Calculated properties

PET-MAD-S 1.6 (machine-learned potential) run on RbPbSbBr5Cl (P1, No. 1) finished: volume per atom = 40.0 Å3/atom
GGA-PBEsol run on Bi2O2S (Pnnm), at 16 GPa finished: volume per atom = 15.3 Å3/atom
LDA run on PbAs2O6 (P-31m, No. 162) finished: volume per atom = 12.7 Å3/atom
AM05 run on TiNbSiGe (Pmm2) (remark: doubtful) finished: volume per atom = 15.3 Å3/atom
LDA run on BaGaSi (P-6m2, No. 187) finished: volume per atom = 25.5 Å3/atom
r²SCAN run on Ba5N2S2 (C2/m) finished: volume per atom = 30.0 Å3/atom
r²SCAN run on Ag4I3Cl (Pm-3m, No. 221) finished: volume per atom = 27.0 Å3/atom
TM run on PtSi4C4Sn (P3m1, No. 156), +0.5% (11-20) biaxial strain finished: volume per atom = 12.6 Å3/atom
GGA-PBEsol run on BeZn3Se2Te2 (Pmm2, No. 25) finished: volume per atom = 23.6 Å3/atom
HSE run on AuCu2SbS4 (I-42m, No. 121), +1% uniaxial strain parallel to [001] finished: volume per atom = 21.0 Å3/atom
HISS run on Hf2InC MAX phase finished: volume per atom = 17.5 Å3/atom
PET-OMAD-S+D3(BJ) (machine-learned potential) run on Sr3BAsO3 (P63/mmc, No. 194) finished: volume per atom = 18.5 Å3/atom
r²SCAN run on KAg3ZrSe4 (P-43m, No. 215), -0.8% uniaxial strain parallel to [110] finished: volume per atom = 30.3 Å3/atom
LDA run on LaPd2As2 (Fmmm) finished: volume per atom = 18.7 Å3/atom
r²SCAN run on CoNbO3 (R-3, No. 148) finished: volume per atom = 11.0 Å3/atom
TM run on FeGa (P6/mmm, No. 191) finished: volume per atom = 14.4 Å3/atom; vs measured: FeGa (R-3m): volume 13.33 Å³/atom (diffraction)